Computed values

GaTeCl in Pnnm, #58, Te vacancy (VTe) by r2SCAN+rVV10 with HSE06 band edges (remark: further charges may be stable) -> E(+2/0) - E_VBM 0.74 eV, E_CBM - E(+2/0) 2.28 eV, E(0/-2) - E_VBM 2.21 eV, E_CBM - E(0/-2) 0.81 eV
NaVO2(IO3)2·H2O in P21 by r2SCAN+rVV10 -> atomic volume 12.8 Å^3/atom [experimental value: volume = 13.60 Å³/atom (293 K, diffraction)]